First-principles data

Q: What does DFT-r2SCAN give for an atomically thin sheet of ordered TiCl₁.₅Br₁.₅?
A: The total magnetic moment per atom is 0.25 μ_B/atom.

Task: estimate the DFT-PBE result for CuFeSe2 [P3m1] (+1.5% biaxial strain in the (0001) plane).
Answer: cell length a 3.964 Å, cell parameter along the c axis 6.449 Å, volumetric mass density 5.247 g/cc, average distance from each atom to its closest neighbor 2.388 Å, distance from selenium to the closest atom in its first coordination shell 2.346 Å and longest Se bond length in the first coordination shell 2.453 Å
When unstrained CuFeSe2 (eskebornite, Pm-3m) is measured, the density is 5.44 g/cm³ (calculated from X-ray cell).

Q: What does PBEsol+D3(BJ) give for fluorite-type SiO2 [Fm-3m]?
A: The calculated E_g is 1.87 eV.
In the lab, SiO2 (phase not stated) shows a band gap of 9.0 eV (300 K).

Task: estimate the PBEsol0 result for FeSi-type ruthenium monosilicide (at 1.5 GPa) (remark: doubtful: the step to a band edge, which was taken from another method's bands, may not hold here).
Answer: calculated E_g 1.34 eV
Experimentally, RuSi (P213) at ambient pressure has a band gap of 0.26 eV (electrical transport).

Task: estimate the PBE+D4 result for AlAsIn₂P₂ [P3m1].
Answer: E_form -0.31 eV per atom

Q: What does PBE+D3(BJ) give for Se₄TaW [C2/m] (+1.5% biaxial strain in the (100) plane)?
A: The cell length a is 25.84 Å, the lattice parameter b is 3.405 Å, the cell parameter along the c axis is 5.899 Å, the volumetric mass density is 8.947 g/cc, the average distance from each atom to its closest neighbor is 2.562 Å and the distance from tungsten to the closest atom in its first coordination shell is 2.556 Å.
In the lab, unstrained W0.50Ta0.50Se2 (alloy, CdCl2 type, R-3m) shows a density of 8.999 g/cm³ (powder, X-ray density).

Q: What does DFT-PBE give for BGe₂Sc₂ [I4/mmm] (remark: without LO-TO splitting)?
A: The maximum zone-center phonon frequency (no LO-TO splitting) is 819 1/cm.

Task: estimate the GFN1-xTB (tight binding) result for Ga4Al2P5Sb [Pm].
Answer: cell volume per atom 22.8 Å³/atom

Q: What does DFT-PBE give for Ir2Ni2GeSi [P-6m2]?
A: The cell length a is 4.020 Å, the cell parameter along the c axis is 5.488 Å, the volumetric mass density is 13.02 g/cc and the average distance from each atom to its closest neighbor is 2.442 Å.

Task: estimate the DFT-PBE result for zinc(II) sulfate [Pnma] (-3% biaxial strain in the (100) plane).
Answer: cell volume per atom 11.5 Å³/atom
Experimentally, unstrained ZnSO4 (Pnma) has a volume of 11.48 Å³/atom (diffraction).

Q: What does DFT-PBE give for ordered Mg₀.₈Cd₀.₂Te [R3m]?
A: The cell volume per atom is 34.8 Å³/atom.

Q: What does DFT-r2SCAN give for CN₇Ti₈ [Cmmm] (+2% biaxial strain in the (001) plane)?
A: The cell volume per atom is 9.9 Å³/atom.

Q: What does DFT-PBEsol give for BeCOSi [Pm]?
A: The volumetric mass density is 2.952 g/cc and the average distance from each atom to its closest neighbor is 1.744 Å.

Task: estimate the DFT-PBEsol result for ordered NbAs₀.₅P₀.₅ [Pc].
Answer: distance from arsenic to the closest atom in its first coordination shell 2.562 Å and longest As bond length in the first coordination shell 2.627 Å

Q: What does DFT-HSE06 give for an atomically thin sheet of dibismuth triselenide?
A: The calculated minimum direct band gap is 1.789 eV.

Task: estimate the DFT-r2SCAN result for AlSi₃Ti₄ [Pm] (-2.4% biaxial strain in the (010) plane).
Answer: electronic DOS in a window of about ±0.2 eV centered on the Fermi energy 0.501 states/eV per atom, strain-induced change in total energy 15.71 meV/atom and mean in-plane stress σ_∥ (positive = tensile) -6.879 GPa

Q: What does PBE+U give for Dy₆Eu₄Si₁₇ [Imm2]?
A: The cell volume per atom is 21.1 Å³/atom.

Task: estimate the DFT-PBEsol result for Mo [Im-3m] (at 8 GPa).
Answer: cell volume per atom 14.9 Å³/atom
In experiments on Mo (Im-3m) at ambient pressure, the volume is 15.59 Å³/atom (diffraction).

Task: estimate the PBE0 result for InAlSe3 [R3c] (remark: doubtful: the step to a band edge, which was taken from another method's bands, may not hold here).
Answer: calculated E_g 1.43 eV

Q: What does DFT-PBE give for Al₄Fe₄ScSn₄ [Fmm2]?
A: The cell length a is 5.274 Å, the lattice parameter b is 12.90 Å and the cell parameter along the c axis is 12.90 Å.

Task: estimate the HSE06@PBE result for MgZnRh4O8 [F-43m].
Answer: calculated E_g 2.65 eV

Task: estimate the DFT-PBEsol result for W3Mo [P2/m].
Answer: electronic DOS in a window of about ±0.2 eV centered on the Fermi energy 0.471 states/eV per atom and Fermi-surface average of v_F 7.547 10⁵ m/s

Q: What does GFN1-xTB (tight binding) give for SiGe [I-4m2]?
A: The cell volume per atom is 23.1 Å³/atom.

Task: estimate the rev-vdW-DF2 result for ordered Sc₀.₅In₀.₅N [R3̄m].
Answer: effective mass of electrons 0.71 m_e

Task: estimate the rSCAN result for InLi [Pm3̄m].
Answer: electronic DOS in a window of about ±0.2 eV centered on the Fermi energy 0.279 states/eV per atom and Fermi-surface average of v_F 12.95 10⁵ m/s

Q: What does LAK give for As₂CaGa₂ [R3̄m]?
A: The calculated minimum direct band gap is 0.419 eV.

Q: What does DFT-PBE give for NbO₈TaY₂ [C2] (+1.5% biaxial strain in the (010) plane)?
A: The cell length a is 7.152 Å, the lattice parameter b is 10.94 Å, the cell parameter along the c axis is 5.170 Å, the volumetric mass density is 6.311 g/cc, the average distance from each atom to its closest neighbor is 1.974 Å and the distance from niobium to the closest atom in its first coordination shell is 1.850 Å.

Q: What does DFT-PBE give for wurtzite cadmium monoxide (+2% biaxial strain in the (11-20) plane)?
A: The cell volume per atom is 17.1 Å³/atom.
Experiment gives unstrained CdO (Fm-3m) a volume of 12.94 Å³/atom (diffraction).

Q: What does DFT-HSE06 give for YFeO3 [P63/mmc] (remark: not the ground state)?
A: The largest local magnetic moment (spin contribution) is 4.221 μB.

Q: What does DFT-r2SCAN give for zinc blende ZnO (+2% biaxial strain in the (111) plane)?
A: The calculated E_g is 1.04 eV.
When unstrained ZnO (zinc blende, F-43m) is measured, the band gap is 3.27 eV.

Task: estimate the PET-OMat-S (machine-learned potential) result for ScAlTe2H2 [Pmm2] (remark: doubtful: it relaxed to a cell whose proportions differ from the given one's by over 8%).
Answer: cell volume per atom 18.0 Å³/atom

Q: What does DFT (LDA) give for Pt3SSe5 [P3m1] (+1% biaxial strain in the (0001) plane)?
A: The cell volume per atom is 19.1 Å³/atom.